DFT results

VFe10Pd12C6 in F-43m
functional: GGA-PBE
lattice constant a: 11.13 Å

In₄Al₂N₃P₃ in Cm, monoclinic
functional: GGA-PBE
lattice constant a: 6.475 Å
lattice constant b: 11.22 Å
lattice constant c: 6.218 Å
density: 4.766 g/cm³
mean distance to the nearest neighbour: 2.143 Å
β of the conventional cell: 90.09 °

AlBAs₂ in I2₁2₁2₁, orthorhombic, -2% uniaxial deformation along [001]
functional: r²SCAN
lattice constant a: 5.281 Å
lattice constant b: 5.386 Å
lattice constant c: 20.04 Å
density: 4.373 g/cm³
mean distance to the nearest neighbour: 2.195 Å
shortest distance from As to its first shell of neighbours: 2.116 Å

PdNiSi₂ in P2₁/m, monoclinic
functional: GGA-PBEsol
lattice constant a: 7.897 Å
lattice constant b: 3.401 Å
lattice constant c: 7.931 Å
density: 6.927 g/cm³
mean distance to the nearest neighbour: 2.331 Å
β of the conventional cell: 95.11 °

TaNb₃AsP₃ in Pmm2, orthorhombic, +1.5% uniaxial deformation along [100]
functional: GGA-PBEsol
lattice constant a: 3.384 Å
lattice constant b: 3.341 Å
lattice constant c: 11.33 Å
density: 8.136 g/cm³
mean distance to the nearest neighbour: 2.531 Å
shortest distance from Ta to its first shell of neighbours: 2.518 Å

Tb₂GdNi₉In₆ in P6̄2m, hexagonal
functional: PBE+U
lattice constant a: 9.214 Å
lattice constant c: 4.303 Å

CsK₂CrO₃ in Cmcm, orthorhombic
functional: PBE+U
lattice constant a: 11.77 Å
lattice constant b: 7.100 Å
lattice constant c: 6.873 Å

Sn₂S₃Se in P3m1, trigonal, 1 GPa
functional: PBE+D3(BJ)
lattice constant a: 3.696 Å
lattice constant c: 11.45 Å
density: 5.058 g/cm³
mean distance to the nearest neighbour: 2.605 Å
shortest distance from Se to its first shell of neighbours: 2.685 Å
longest distance from Se to its first shell of neighbours: 2.685 Å

Na₂PdC₂ in P3̄m1, trigonal, +1.2% isotropic strain within the (0001) plane
functional: GGA-PBEsol
lattice constant a: 4.512 Å
lattice constant c: 5.206 Å
density: 3.192 g/cm³
mean distance to the nearest neighbour: 1.964 Å
shortest distance from C to its first shell of neighbours: 1.270 Å
longest distance from C to its first shell of neighbours: 1.270 Å
measured: unstrained Na2PdC2 (P-3m1): a = 4.464 Å (powder diffraction)

TaNb2CN2 in C2/m, at 12 GPa
functional: GGA-PBE
lattice constant a: 16.20 Å
lattice constant b: 3.100 Å
lattice constant c: 5.357 Å
density: 10.64 g/cm³
mean distance to the nearest neighbour: 2.183 Å
shortest distance from C to its first shell of neighbours: 2.168 Å

Ga₅N₂As₃ in Imm2, orthorhombic, 3 GPa
functional: r²SCAN
lattice constant a: 3.641 Å
lattice constant b: 18.66 Å
lattice constant c: 5.018 Å
density: 5.859 g/cm³
mean distance to the nearest neighbour: 2.128 Å
shortest distance from N to its first shell of neighbours: 1.968 Å

GaBNP in P6̄m2, hexagonal
functional: PBE+D3(BJ)
lattice constant a: 3.201 Å
lattice constant c: 6.965 Å
density: 3.372 g/cm³
mean distance to the nearest neighbour: 1.848 Å
shortest distance from B to its first shell of neighbours: 1.848 Å
longest distance from B to its first shell of neighbours: 1.848 Å

TiTa₂Nb₂N₅ in R3m, rhombohedral, 8 GPa
functional: GGA-PBE
lattice constant a: 3.071 Å
lattice constant c: 37.86 Å
density: 10.72 g/cm³
mean distance to the nearest neighbour: 2.162 Å
shortest distance from N to its first shell of neighbours: 2.110 Å
longest distance from N to its first shell of neighbours: 2.208 Å

SrYGaO4 in I4mm
functional: GGA-PBE
lattice constant a: 3.839 Å
lattice constant c: 12.26 Å
density: 5.702 g/cm³
mean distance to the nearest neighbour: 2.079 Å

YNbO₄ in P4̄m2, tetragonal, 10 GPa
functional: r²SCAN
lattice constant a: 3.526 Å
lattice constant c: 5.266 Å
density: 6.235 g/cm³
mean distance to the nearest neighbour: 2.086 Å
shortest distance from Nb to its first shell of neighbours: 2.013 Å
longest distance from Nb to its first shell of neighbours: 2.013 Å
measured: YNbO4 (β-fergusonite, C2/c) at ambient pressure: density 5.57 g/cm³ (calculated from cell)

Cs₂InSbBr₆ in Fm3̄m, cubic
functional: GGA-PBEsol
lattice constant a: 11.51 Å
density: 4.281 g/cm³
mean distance to the nearest neighbour: 3.067 Å